{"compound": "(100) VRh₈ surface", "space_group": "I4/mmm, no. 139", "system": "8.0 Å slab", "method": "DFT (LDA)", "electronic density of states near the Fermi level (within about 0.2 eV) [states/eV per atom]": 1.231}
{"compound": "Ni3Sn", "space_group": "P63/mmc", "system": "(10-10) surface, 4.5 Å film", "method": "vdW-DF3-opt2", "electronic density of states near the Fermi level (within about 0.2 eV) [states/eV per atom]": 1.665}
{"compound": "(10-10) Sc₂Fe₃Al surface", "space_group": "P6₃/mmc, no. 194", "system": "12.9 Å slab", "method": "DFT-HSE06", "electronic density of states near the Fermi level (within about 0.2 eV) [states/eV per atom]": 0.458, "spin polarization near the Fermi level [%]": -4.17, "max. atomic spin moment ms [μB]": 2.936}
{"compound": "Ti4CuBi2", "space_group": "I4/mcm", "system": "(101) surface, 6.5 Å film", "method": "DFT-r2SCAN", "electronic density of states near the Fermi level (within about 0.2 eV) [states/eV per atom]": 1.308}
{"compound": "(10-10) MgHfSn₂ surface", "space_group": "R-3m, no. 166", "system": "5.7 Å slab", "method": "optB86b-vdW", "remark": "doubtful", "electronic density of states near the Fermi level (within about 0.2 eV) [states/eV per atom]": 0.604}
{"compound": "(110) MgSc₃Ir₂ surface", "space_group": "P4/mmm, no. 123", "system": "4.4 Å slab", "method": "r2SCAN+SOC", "electronic density of states near the Fermi level (within about 0.2 eV) [states/eV per atom]": 0.767}
{"compound": "MgLaZnIn₂", "space_group": "I-4m2, no. 119", "method": "HISS", "electronic density of states near the Fermi level (within about 0.2 eV) [states/eV per atom]": 0.223}
{"compound": "(100) CaYSe₂F surface", "space_group": "P4/nmm, no. 129", "system": "5.9 Å slab", "method": "DFT-r2SCAN", "remark": "doubtful: the cell's symmetry or starting geometry may have kept it from a lower structure", "electronic density of states near the Fermi level (within about 0.2 eV) [states/eV per atom]": 0.157}
{"compound": "TiNbCN", "space_group": "I41md", "method": "DFT-PBEsol", "electronic density of states near the Fermi level (within about 0.2 eV) [states/eV per atom]": 0.343, "G_VRH [GPa]": 203.9, "Hill-averaged Young's modulus [GPa]": 499.4, "elastic modulus C11 [GPa]": 678.0, "elastic modulus C12 [GPa]": 128.3, "elastic modulus C13 [GPa]": 122.6, "measured": "TiNbCN (alloy, Fm-3m): Young's modulus 460 GPa (sound velocity)"}
{"compound": "(001) In₃AsS₂ surface", "space_group": "Immm, no. 71", "system": "11.9 Å slab", "method": "DFT-r2SCAN", "electronic density of states near the Fermi level (within about 0.2 eV) [states/eV per atom]": 0.308}
{"compound": "(010) SrCuMnTe₃ surface", "space_group": "P2₁/m, no. 11", "system": "8.3 Å slab", "method": "DFT (LDA)", "electronic density of states near the Fermi level (within about 0.2 eV) [states/eV per atom]": 0.325, "spin polarization near the Fermi level [%]": 98.91, "max. atomic spin moment ms [μB]": 3.888}
{"compound": "TiPt₈", "system": "(100) surface slab, thickness ≈ 8 Å, Pd substituted for the outermost Pt", "method": "DFT-PBEsol", "electronic density of states near the Fermi level (within about 0.2 eV) [states/eV per atom]": 1.115}
{"compound": "(100) Y₅InTe₄ surface", "space_group": "I4/m, no. 87", "system": "9.6 Å slab", "method": "mTASK", "electronic density of states near the Fermi level (within about 0.2 eV) [states/eV per atom]": 0.390}
{"compound": "NdTe", "system": "(001) surface slab, thickness ≈ 10 Å, La substituted for the outermost Nd", "method": "DFT-PBEsol", "remark": "doubtful", "electronic density of states near the Fermi level (within about 0.2 eV) [states/eV per atom]": 1.430}
{"compound": "BaIr₂B₂", "space_group": "I4/mmm, no. 139", "method": "PBEsol+SOC", "electronic density of states near the Fermi level (within about 0.2 eV) [states/eV per atom]": 0.250}
{"compound": "(11-20) Co₂AgCu surface", "space_group": "R3m, no. 160", "system": "3.9 Å slab", "method": "DFT-r2SCAN", "electronic density of states near the Fermi level (within about 0.2 eV) [states/eV per atom]": 0.469, "spin polarization near the Fermi level [%]": -44.88, "max. atomic spin moment ms [μB]": 2.063}